Computed values

Calculations on Ga2AlBAs4 (Pm) (+0.75% uniaxial strain along [100]) with revPBE+D3(BJ) yield a calculated E<sub>gap</sub> of 0.5 eV.

Calculations on In<sub>2</sub>Al<sub>4</sub>As<sub>4</sub>BiP (P3m1, No. 156) (1.5 GPa) with DFT (PBEsol) yield a calculated E<sub>gap</sub> of 0.0 eV.

In the lab, AgGaO2 (β, cristobalite type) shows a band gap of 2.18 eV. Calculations on silver gallate (AgGaO<sub>2</sub>) (Cmmm, No. 65) with DFT (PBE) (remark: doubtful: the gap is so narrow that the bands may be crossed or inverted) yield a calculated E<sub>gap</sub> of 0.0 eV.

Calculations on zirconium diphosphide (ZrP<sub>2</sub>) (Pnma, No. 62) (uniaxial [010] strain of +1%) with DFT (PBE) yield a calculated E<sub>gap</sub> of 0.0 eV.

When unstrained SrCl2 (Fm-3m) is measured, the band gap is 7.5 eV (Cl K and L2). With HSE06@PBE, we obtain for fluorite-type SrCl2 (Fm-3m) (+0.75% shear strain between [110] and [001]) a calculated E<sub>gap</sub> of 6.5 eV.

Experimentally, NiO (rock-salt) has a band gap of 4.0 eV (approximate). With HSE03, we obtain for nickel monoxide (NiO) (P6<sub>3</sub>/mmc, No. 194) a calculated E<sub>gap</sub> of 4.0 eV.

Calculations on Na<sub>2</sub>MgSe<sub>2</sub> (Ibam, No. 72) with PBE0 yield a calculated E<sub>gap</sub> of 3.8 eV.

With GW (G0W0@PBE), we obtain for Sc<sub>2</sub>InAlN<sub>4</sub> (P2/m, No. 10) (-1.5% biaxial (001) strain at constant perpendicular cell length) a calculated E<sub>gap</sub> of 2.5 eV.